First-principles data

1. MgZnCo<sub>4</sub>S<sub>8</sub> [F-43m, cubic], (111) in-plane biaxial strain of -3%: evGW@r2SCAN calculated VBM–CBM gap 1.56 eV
2. MoP [P-6m2, hexagonal], (11-20) in-plane biaxial strain of +2%: MS1 calculated VBM–CBM gap 0.00 eV; vs measured: unstrained MoP (P-6m2): band gap 0 eV (a metal, no gap)